Within HSEsol, Rb₂GeBr₆ [Fm-3m, No. 225] is found to have a volume of 31.7 Å³/atom.
Within PBE, K₅Mn₆Sb₄As₂ [I4/mmm, No. 139] is found to have a volume of 26.8 Å³/atom.
the Li-Ca-Al compound LiCaAl₄ [F-43m, No. 216] was studied in r2SCAN, where its volume equals 19.9 Å³/atom.
Within r2SCAN, the Li-Tl-Pb compound Li₈TlPb [R-3m, No. 166] (NSP calculation) is found to have a volume of 18.5 Å³/atom.
Within r2SCAN, Na₂RaSiO₄ [P2₁/m, No. 11] is found to have a volume of 15.1 Å³/atom.
praseodymium rhodium silicide (PrRh₂Si₂) [I4/mmm, No. 139] was studied in PBE, where its volume equals 17.4 Å³/atom.
Within r2SCAN+rVV10, RbLiI2 [I-42d] is found to have a volume of 38.4 Å³/atom.
Within r2SCAN+U, calcium iron oxide (Ca₃Fe₂O₆) [I4/mmm, No. 139] is found to have a volume of 12.5 Å³/atom.
sodium silver mercury fluoride (Na₄AgHgF₈) [Cmmm, No. 65] was studied in r2SCAN, where its volume equals 14.2 Å³/atom.
perovskite EuScO₃ was studied in r2SCAN, where its volume equals 12.6 Å³/atom. In the lab, it shows a volume of 12.59 Å³/atom (diffraction).
Rb₂Ni₄O₈(NO₃) [P3m1, No. 156] was studied in r2SCAN+rVV10, where its volume equals 14.8 Å³/atom.
NiMn2Cl6 [C2/m] was studied in PBE, where its volume equals 21.9 Å³/atom.